Calculated properties

[SOGGA] Mn2SbBi [R-3m]: N(E) within ~0.2 eV of EF = 0.568 states/eV per atom, average electron speed at the Fermi level = 5.449 10⁵ m/s, spin polarisation of the electronic states near the Fermi level = -15.17 %, maximum atom-resolved spin moment = 3.641 μB
[AM05] trigonal Sn₃SeTe₂ [#164] (remark: without LO-TO splitting): highest phonon wavenumber at q = 0 (without LO–TO splitting) = 144 cm^-1
[DFT-PBEsol] cubic La₂Si₂O₇ [#227] (remark: doubtful): harmonic mean of the directional hole effective masses = 0.798 m₀
[r2SCAN+D3(BJ)-ATM] trigonal Ba-Li-In compound Ba₂Li₆In [#164], +3% uniaxial strain along [0001]: calculated electronic band gap = 0.00 eV
[HSE06+D3] C14H12F4At2N2 [P21/c]: average volume per atom = 12.2 Å³/atom
[DFT-PBEsol] SrSi2-type BaSi₂: average volume per atom = 24.7 Å³/atom [experiment: BaSi2 (P-3m1): volume 25.20 Å³/atom (diffraction)]
[MEAM (force field)] orthorhombic Pt-Ni compound Pt₅Ni₇ [#21]: lowest zone-center optical phonon frequency (negative if imaginary) = 68.13 cm^-1
[DFT-PBEsol] orthorhombic Zr₂MnIr₂ZnAl₂ [#42]: calculated electronic band gap = 0.00 eV
[Stillinger-Weber (force field)] rhombohedral ordered CdSe₀.₈Te₀.₂ [#160], +1% biaxial strain in the (11-20) plane: strain energy Es = 1.774 meV atom⁻¹, ⟨σ∥⟩ (tension positive) = 0.975 GPa
[DFT-r2SCAN] tetragonal Fe-Ga-Al compound FeGaAl [#107]: average volume per atom = 12.5 Å³/atom
[DFT-r2SCAN] tetragonal silver copper tin selenide (Ag₂CuSnSe₄) [#82]: formation energy from the elements = -0.27 eV/atom
[DFT-PBEsol] orthorhombic BeSiN₂ [#31]: calculated electronic band gap = 3.71 eV
[DFT-PBEsol] monoclinic Mn-Pt-Pd compound MnPt₂Pd₈ [#12], spins alternating (010) planes: crystallographic density Dx = 13.48 g/cm³, mean distance to the closest neighbouring atom = 2.706 Å
[SevenNet-0 (machine-learned potential)] tetragonal strontium copper chloride (SrCuCl₄) [#140]: lowest zone-center optical phonon frequency (negative if imaginary) = 57.04 cm^-1
[DFT (LDA)] rhombohedral SiSb₂Te₄ [#166], R-3m order with 20% unlike pairs (remark: doubtful: it includes the strain energy of another functional's geometry): ΔE relative to the R3̄m ordered structure (40% unlike pairs) = 9.431 meV atom⁻¹
[DFT-r2SCAN] monoclinic Sn₄Si₉C [#8], +1.6% uniaxial strain along [001], other dimensions held: mean distance to the closest neighbouring atom = 2.314 Å, minimum distance from C to its nearest neighbors = 1.941 Å, longest C bond length in the first coordination shell = 2.183 Å
[HSE06+D3] monoclinic ordered Hf₀.₅Zr₀.₅Se₁.₇₅Te₀.₂₅ [#6], +0.75% uniaxial strain along [100]: longest Hf bond length in the first coordination shell = 2.875 Å, mean ε_trans = -0.129 %
[SevenNet-0 (machine-learned potential)] rhombohedral ordered Ga₀.₂In₀.₆Al₀.₂N [#160]: Voigt–Reuss–Hill shear modulus = 59.67 GPa, modulus of elasticity (Hill average) = 156.5 GPa, C11 = 229.9 GPa, C12 = 95.58 GPa, C13 = 79.34 GPa, C33 = 280.5 GPa
[TASK] Ca2CrO4 [I4/mmm]: N(E) within ~0.2 eV of EF = 0.346 states/eV per atom, spin polarisation of the electronic states near the Fermi level = 100 %, maximum atom-resolved spin moment = 2.121 μB
[DFT-r2SCAN] tetragonal ruthenium selenide (RuSe₂) [#136]: calculated electronic band gap = 0.00 eV [experiment: RuSe2 (Pa-3): optical gap 1.0 eV (300 K, direct)]
[DFT-HSE06] tetragonal zirconium indium nitride (Zr₆In₂N) [#123], on the lattice of Ti6In2N: calculated electronic band gap = 0.00 eV
[SCAN] WZ InAs: average volume per atom = 28.1 Å³/atom [experiment: InAs (F-43m): volume 27.79 Å³/atom (diffraction)]
[DFT-PBEsol] rhombohedral Al-Sn compound Al₆Sn₅ [#167] (remark: doubtful: the gap is so narrow that the bands may be inverted): electron effective mass m* = 0.18 m₀
[OFR2] trigonal Nb-Mn-Co-Ga compound Nb₃Mn₅Co₃Ga [#156]: calculated electronic band gap = 0.00 eV